Calculations on In3P2As [I-4m2] with GFN1-xTB (tight binding) yield a volume per atom of 27.0 Å^3/atom.
Calculations on NbYO4 [P2/c, No. 13] with PBEsol yield an electron effective mass m* of 1.83 m_0.
Calculations on a nanosheet of orthorhombic PdS2 (4 layers thick) with optB88-vdW yield an E_vac − E_CBM of 4.92 eV.
Calculations on AuAg [R-3m] with PBEsol yield a volume per atom of 16.8 Å^3/atom.
Calculations on a nanosheet of ScYCl6 [R3, No. 146] (1 ML) with LDA yield a calculated smallest direct gap of 4.009 eV.
Calculations on Si_In in AlInO3 [R32, No. 155] (1/8 substitution) with PET-OMat-S (machine-learned potential) yield an energy of substitution of -1.56 eV.
Calculations on ordered Ge0.5Si0.5O2 [Cmmm, No. 65] with HSE06@PBE yield a calculated E_gap of 4.90 eV.
Calculations on HfS2 [P6_3/mmc, No. 194] with rVV10 (remark: doubtful: the gap is so narrow that the bands may be crossed or inverted) yield a calculated E_gap of 0.09 eV. Experimentally, HfS2 (P-3m1) has a band gap of 2.06 eV (20 K, transmittance and thermoreflectance).
Calculations on the (11-20) surface of rhombohedral Al4C3 [R-3m] (6.7 Å film) with r²SCAN yield an ionisation energy of 4.89 eV.
With WC, we obtain for Sb_Mo in MoSiC2 [P-4m2, No. 115] (1/8 substitution) (remark: doubtful: it includes the strain energy of another functional's geometry) an energy of substitution of 1.09 eV.
Calculations on Al2InB3Sb3As3 [Cm] with WC (remark: doubtful: it includes the strain energy of another functional's geometry) yield an alloy formation enthalpy from the Cm parent compounds Al2InB3Sb6 and Al2InB3As6 of 78.35 meV/atom.
With HSE06@PBE, we obtain for a (0001)-oriented slab of Si3N4 (≈7 Å thick, N → P substitution at the outermost N sites) an ionisation energy of 6.72 eV.
With PBE, we obtain for the (11-20) surface of InGa2AlSb4 [R3m] (11.0 Å film) an E_vac − E_CBM of 3.95 eV.
With LDA, we obtain for v_Cu^{0} in fcc Cu (27-atom simulation cell, with respect to the elemental phases) an E_form of 1.29 eV. Experimentally, Cu (fcc, Fm-3m) has a vacancy formation energy of 1.24 eV (positron annihilation).
With PBEsol, we obtain for Li_i^{0} in ilmenite-type MnMgO3 (40 atoms per supercell) (remark: doubtful) a net spin magnetization integrated over the cell of 0.005 Bohr magnetons and a highest spin moment of any atom of 2.645 Bohr magnetons.
With r²SCAN, we obtain for a sheet of Cr2SOBr2 (remark: doubtful: it includes the strain energy of another functional's geometry) an alloy formation energy referenced to the corresponding CrSBr and CrOBr sheets of 194.5 meV/atom.
Calculations on ordered PtGe0.5Si0.5 (100) [Pmn2_1, No. 31] (film thickness 9.1 Å) with PW91 (remark: doubtful: it includes the strain energy of another functional's geometry) yield a surface formation energy of 1.33 J/m^2.
Calculations on a nanosheet of 3R-WS2 (1 ML) with HSE06@PBE yield a calculated E_gap of 2.47 eV. Experimentally, WS2 (R3m) has an optical gap of 2.0 eV (nanostructure, 1 layer, 295 K, photoluminescence).
Calculations on WTiO5 (100) [Pmn2_1, No. 31] (film thickness 3.8 Å) with HSE03 yield a calculated E_gap of 4.00 eV.
Calculations on Te_i^{0} in NbV2Te6 [C2/m, No. 12] (27 atoms per supercell) with PBEsol yield a displacement d_max of the most displaced host atom of 2.994 Å.
With r²SCAN+D3(BJ)-ATM, we obtain for O_i^{0} in InScSiGeO7 [P1, No. 1] (33 atoms per supercell) a calculated largest energy gap near the Fermi level of 3.533 eV and a calculated occupied-unoccupied gap of 3.533 eV.
Calculations on Bi substituting for Mo in MoVSe4 [P-6m2] (1 in 4) with LDA (remark: doubtful: it includes the strain energy of another functional's geometry) yield an energy of substitution of 5.32 eV.
With PBEsol, we obtain for Zr_Ti^{0} (site 1 of 2) in Ti4Zr3N7 [C2/m, No. 12] (42-atom simulation cell, with respect to the elemental phases) an E_form of 0.01 eV.
Calculations on Zn2CdS3 (100) [I-4m2, No. 119] (film thickness 5.9 Å) with PBE yield an E_vac − E_CBM of 3.90 eV.